Within HSE06, Mg2La2BiSbO (Cmcm, No. 63) is found to have a calculated energy gap of 0.0 eV. The (001) face of La2GaN3 (C2/c, No. 15) (5.9 Å thick) was studied in PBEsol, where its calculated energy gap equals 1.4 eV. Within HSE06, the (10-10) face of MgSc3In2 (P-3m1, No. 164) (12.9 Å thick) is found to have a calculated energy gap of 0.0 eV. Within r2SCAN, RhNiSi3Ge (Pm, No. 6) is found to have a calculated energy gap of 0.0 eV. Within r2SCAN, ordered Cd0.75Hg0.25S (Amm2, No. 38) is found to have a calculated energy gap of 1.1 eV. The (10-10) face of Sc3Rh2In3 (P-62m, No. 189) (12.8 Å thick) was studied in HISS, where its calculated energy gap equals 0.0 eV. The (010) surface of WVO4 (Pbcn) (16.6 Å film) was studied in HSE06 (remark: not the ground state; doubtful: the cells may be in different spin or electronic states, so their differences needn't come from the stated change), where its calculated energy gap equals 0.9 eV. The (101) surface of CoNi5 (P4/mmm) (9.5 Å film) was studied in HSE06, where its calculated energy gap equals 0.0 eV. A (11-20) slab of KIrS2 (~11 Å thick, indexed on the ordered crystal's axes, outermost K replaced by Cs) was studied in r2SCAN, where its calculated energy gap equals 0.6 eV. Within PBEsol, the (11-20) face of MnFe2Ni (R-3m, No. 166) (3.6 Å thick) (remark: doubtful) is found to have a calculated energy gap of 0.0 eV. The (11-20) surface of PdNi3GeSi (P3m1) (4.0 Å film) was studied in HSEsol, where its calculated energy gap equals 0.0 eV. Within HSE12s, the (010) face of ordered Mg0.25Zn0.75O (Cmcm, No. 63) (7.8 Å thick) is found to have a calculated energy gap of 0.7 eV. In experiments on Mg0.25Zn0.75O (alloy, P63mc), the band gap is 3.83 eV (film, optical absorption).